Computed values

## Al1 Ba1 Ga1 Se4 in P4/nbm, biaxial ε∥ = -0.75%, (001) plane
HSE06 results
calculated minimum vertical band gap: 3.144 eV
ΔE vs. the undeformed cell: 0.589 meV/atom
avg. in-plane stress (+ = tension): -0.434 GPa

## HgCdC4N4S4 in I-4
PBEsol results
remark: without LO-TO splitting
highest optical phonon frequency at Γ: 2163 cm⁻¹
expt.: highest zone-centre phonon = 2120 cm⁻¹ (FTIR absorption)

## ordered In₀.₇₅Ga₀.₂₅Sb in P4̄m2
vdW-DF2 results
C44: 19.97 GPa
Voigt-Reuss-Hill Poisson ratio ν_VRH: 0.269
hardness (Vickers, empirical estimate): 2.375 GPa
longitudinal sound speed in the polycrystalline material: 3.190 km/s
speed of sound (shear waves, polycrystal): 1.794 km/s
Debye temperature from elastic constants: 176.3 K

## Co4 Fe1 Ge3 in P4/mmm
r2SCAN results
density of electronic states g(E) within roughly 0.2 eV on either side of the Fermi level: 0.288 states/eV per atom
spin polarization P close to the Fermi level: 15.59 %
modulus of rigidity (Hill average): 42.98 GPa
isotropic Young's modulus in the Voigt–Reuss–Hill (VRH) scheme: 119.4 GPa
C11: 263.6 GPa
C12: 142.9 GPa

## ordered TiNiGe₀.₅Si₀.₅ in P4mm
PBEsol results
remark: without LO-TO splitting
highest optical phonon frequency at Γ: 399 cm⁻¹

## alpha-Ta₂C in P3̄m1, +1.6% equibiaxial strain in (112̄0), other strain components zero
HSE06 results
minimum optical phonon frequency ω_min at the Γ point (imaginary modes negative): 119.0 cm⁻¹

## As1 Ga8 N7 in P3m1
LDA results
remark: doubtful: it includes the strain energy of another functional's geometry
ΔH_mix relative to GaN (P63mc) and GaAs (P63mc): 150.3 meV/atom

## CdO in I4/m
PBEsol results
remark: without LO-TO splitting
highest optical phonon frequency at Γ: 540 cm⁻¹
expt.: CdO (rocksalt, Fm-3m): highest zone-centre phonon = 262 cm⁻¹ (infrared measurements)

## α-GeSe in Pnma
r²SCAN+rVV10 results
ρ_calc: 5.298 g cm⁻³
nearest-neighbor distance averaged over all atoms: 2.555 angstrom
cell parameter a: 11.01 angstrom
unit-cell edge length b: 3.804 angstrom
lattice parameter c: 4.538 angstrom
mean bond length between the Ge site and its 3 nearest neighbours: 2.559 angstrom
expt.: density = 5.6 g/cm³, a = 10.818, b = 3.833, c = 4.388 Å (powder XRD, on the paper's own axes)

## Be1 Se2 Zn1 in P4̄m2, -1% strain applied along the [001] axis
r2SCAN results
average lateral strain: 0.326 %

## Cr1 Pt4 in I4/m
HSEsol results
remark: not the ground state
density of electronic states g(E) within roughly 0.2 eV on either side of the Fermi level: 0.611 states/eV per atom
spin polarization P close to the Fermi level: 32.77 %
largest atomic spin magnetic moment: 3.505 μ_B

## Nb2Pd3 in Immm, +3% uniaxial strain along [010]
r2SCAN results
density of electronic states g(E) within roughly 0.2 eV on either side of the Fermi level: 0.704 states/eV per atom
ΔE vs. the undeformed cell: 7.001 meV/atom
σ_uniaxial (tensile > 0): 4.800 GPa